When Heusler GaNi₂Hf (using the TiNi₂Ga cell parameters) is calculated with LDA, the density of states within about 0.2 eV of the Fermi level is 0.651 states/eV per atom, the mean Fermi velocity is 3.583 10⁵ m/s and the largest spin moment on one atom is 0.000 μB. We ran PBEsol on Bi₂Rh₂SeS (space group No. 4) (remark: doubtful: the gap is so narrow that the bands may be inverted) and found that its hole mass (harmonic mean over directions) is 0.315 m_e. We ran r²SCAN on Sn₄CGe₃ (space group No. 38) and found that its density of states within about 0.2 eV of the Fermi level is 0.225 states/eV per atom. When WTl₂Cl₆ (space group No. 225) is calculated with PBEsol, the density of states within about 0.2 eV of the Fermi level is 1.069 states/eV per atom, the shear modulus (Hill average) is 8.86 GPa, the Young's modulus (Hill average) is 23.33 GPa, the elastic constant C11 is 28.96 GPa, the elastic constant C12 is 17.27 GPa and the elastic constant C44 is 11.72 GPa. When AgPtZr₆ (space group No. 200) is calculated with EAM (force field) (remark: without LO-TO splitting), the highest zone-center phonon frequency is 290 cm-1. When In₂GeS (space group No. 122) is calculated with r²SCAN, the volume is 28 Å³/atom. We ran G0W0+BSE on LaZrTaO6 (space group P-31c) (on the lattice of LaTiTaO6) (remark: doubtful) and found that its binding energy of the lowest direct exciton is 0.734 eV, its energy of the lowest bright exciton is 5.726 eV and its refractive index at 589 nm with excitons is 2.107. We ran LDA on Ru₃TaB (space group No. 221) and found that its density of states within about 0.2 eV of the Fermi level is 0.267 states/eV per atom. We ran PBEsol+D3 on Ca₄AsSbO (space group No. 107) (+0.8% equibiaxial strain in (100)) and found that its energy relative to the unstrained cell is 1.118 meV/atom and its mean in-plane stress, positive in tension is 0.945 GPa. When ZnHgMgS₃ (space group No. 8) is calculated with r2SCAN+D3(BJ), the volume is 22 Å³/atom. When Cd₂CuAs₂O₈ (space group No. 2) is calculated with r²SCAN, the volume is 14 Å³/atom. We ran LDA on CoFe₂B₂ (space group No. 10) and found that its net magnetic moment is 0.9 μB/atom. We ran r2SCAN0+SOC on CsRbK4Te2H2 (space group I4/mmm) and found that its calculated band gap is 3.9 eV. We ran r²SCAN on AlCsC₂S₅O (space group No. 1) and found that its formation energy is -0.6 eV/atom. We ran SevenNet-0 (machine-learned potential) on LaRb₂CsI₆ (space group No. 146) and found that its volume is 60 Å³/atom. When Mg3HgO4 (space group Imm2) is calculated with PBEsol, the volume is 13 Å³/atom. When Al₃P₂As (space group No. 119) is calculated with SCAN (remark: doubtful: it includes the strain energy of another functional's geometry), the formation energy is -0.7 eV/atom. We ran r²SCAN on V4CN3 (space group P2/m) and found that its mean distance from the V site to its 6 nearest neighbours is 2.052 Å. When hexagonal-diamond Ge (space group P63/mmc) (-1.2% biaxial strain in the (11-20) plane) is calculated with GFN1-xTB (tight binding), the volume is 24 Å³/atom. In experiments on unstrained Ge (Fd-3m), the volume is 22.64 Å³/atom (298 K, diffraction). When CdZrO₃ (cadmium zirconate) (space group No. 62) (using the CaZrO₃ cell parameters) is calculated with HSE03, the calculated smallest direct gap is 3.739 eV. We ran PBEsol on Ni₂Re (space group No. 63) and found that its formation energy is -0.1 eV/atom. We ran PBEsol on 10H-zinc sulfide (space group No. 186) and found that its static dielectric constant is 9. Measurements on ZnS (F-43m) find a static permittivity of 8.9 (300 K, oscillator fit to infrared reflectivity). We ran rev-vdW-DF2 on Ru₃WSi₂ (space group No. 123) and found that its calculated band gap is 0.0 eV. When Ta₂Si₃C₅ (space group No. 156) (-2.25% axial strain in the [0001] direction) is calculated with HSE06, the calculated band gap is 0.0 eV. When AlCo₅ (space group No. 65) is calculated with r²SCAN, the formation energy is -0.1 eV/atom. When CdMg₂N₂ (space group No. 139) is calculated with PET-OMat-S (machine-learned potential), the formation energy is -0.3 eV/atom. When Sr₂Ca₂SbBiO (space group No. 107) (+1% axial strain in the [001] direction) is calculated with r²SCAN (remark: without LO-TO splitting), the highest zone-center phonon frequency is 295 cm-1. When NbBaSbO₆ (space group No. 8) is calculated with r2SCAN+D3(BJ), the mean electronic relative permittivity is 3.700 and the long-wavelength refractive index (mean over directions) is 1.924. When BeLi₂SiTe₄ (space group No. 82) is calculated with r²SCAN, the volume is 28 Å³/atom. We ran r2SCAN+D4 on ZnMgS₂ (space group No. 33) (-0.5% equibiaxial strain in (001)) and found that its volume is 21 Å³/atom. We ran r²SCAN on Zr₂Si (dizirconium silicide) (space group No. 194) and found that its density is 6.151 g/cm³, its mean distance to the nearest neighbour is 2.797 Å, its lattice constant a is 4.792 Å, its lattice constant c is 5.716 Å and its mean distance from the Zr site to its first shell of neighbours is 3.031 Å. As measured, Zr2Si (I4/mcm) has a density of 5.99 g/cm³. We ran r2SCAN+D3(BJ) on TiZrSe₃S₃ (space group No. 6) and found that its hole mass (harmonic mean over directions) is 0.516 m_e, its highest zone-centre vibration of the computed cell is 445.3 cm⁻¹ and its energy of mixing from ZrTiS6 and ZrTiSe6 in the Pm structure is 7.510 meV/atom.